Computed values

* W3C2 [P63/mmc]: r2SCAN calculated E_gap 0.00 eV
* TiSi2N4 [P21/m, No. 11]: r2SCAN calculated E_gap 2.23 eV
* RhCa2Si [Pmc21, No. 26]: r2SCAN calculated E_gap 0.00 eV
* Ti2O3 [C2/c, No. 15]: r2SCAN+U calculated E_gap 1.01 eV; vs lab value: Ti2O3 (corundum, R-3c): band gap = 0.1 eV (earlier experiment)